Computed values

Compound, Symmetry, System, Theory, Remark, Result, experimental value
Eu2Zn3Ge, Pmc21, -, PBE+U, -, net moment 2.39 μB/atom, -
Hf₂CSi, R3̄m, at 2 GPa, LDA, -, density of states within about 0.2 eV of the Fermi level 0.351 states/eV per atom, -
MgTiS₃, P1, +1.5% shear strain between [100] and [010], HSE06, doubtful: the differences between the cells may be largely numerical noise or rounding, calculated smallest direct gap 0.945 eV, -
KLiTa2O6, R3, +0.75% biaxial strain in the (0001) plane, PBEsol, -, lattice constant a 5.583 Å; lattice constant c 13.86 Å; density 6.709 g/cm³; mean distance to the nearest neighbour 2.022 Å; shortest distance from O to its first shell of neighbours 1.916 Å; longest distance from O to its first shell of neighbours 2.103 Å, -
rock salt HfC, -, -, PET-MAD-S 1.6 (machine-learned potential), -, energy of formation -1.12 eV/atom, formation enthalpy -208 kJ/mol (298 K)
HfTa₂Mo₂C₅, C2/m, +3% shear strain between [100] and [010], r2SCAN, -, density of states within about 0.2 eV of the Fermi level 0.285 states/eV per atom, -
Hf₃Zr₂Si₄N, R3m, -, PBEsol, -, volume 17.2 Å³/atom, -
BiSbS₂, P3m1, -, PET-OMat-S+D3(BJ) (machine-learned potential), -, energy of formation -0.35 eV/atom, -
VFe2Al, Fm-3m, -, TPSS, doubtful, density of states within about 0.2 eV of the Fermi level 0.049 states/eV per atom, -
CaV₂As₂, P3̄m1, +0.75% biaxial strain in the (0001) plane, LDA, -, volume 18.6 Å³/atom, -
Mg₂SnO₃, Immm, -, PBE, -, density 4.879 g/cm³; mean distance to the nearest neighbour 2.138 Å; lattice constant a 3.137 Å; lattice constant b 4.677 Å; lattice constant c 9.989 Å; mean distance from the Sn site to its 6 nearest neighbours 2.462 Å, -
Hg2PCl, P3m1, -, SCAN, -, density of states within about 0.2 eV of the Fermi level 0.135 states/eV per atom, -
hexagonal BN, -, "-2.4% uniaxial strain along [0001], other dimensions held", rev-vdW-DF2, -, lowest optical phonon at the zone centre (negative if imaginary) 41.27 cm⁻¹, -
B20 CoSi, P213, -3% biaxial strain in the (001) plane, PET-MAD-S 1.6 (machine-learned potential), -, "energy relative to the unstrained cell 25.66 meV/atom; mean in-plane stress, positive in tension -13.75 GPa", -
WO3, P4/nmm, "-3% biaxial strain in the (001) plane, other dimensions held", r2SCAN, without LO-TO splitting, top optical phonon 1172 cm-1, -
Cd2Mn3O8, C2/m, -, PBEsol, -, volume 11.1 Å³/atom, volume 11.22 Å³/atom (diffraction)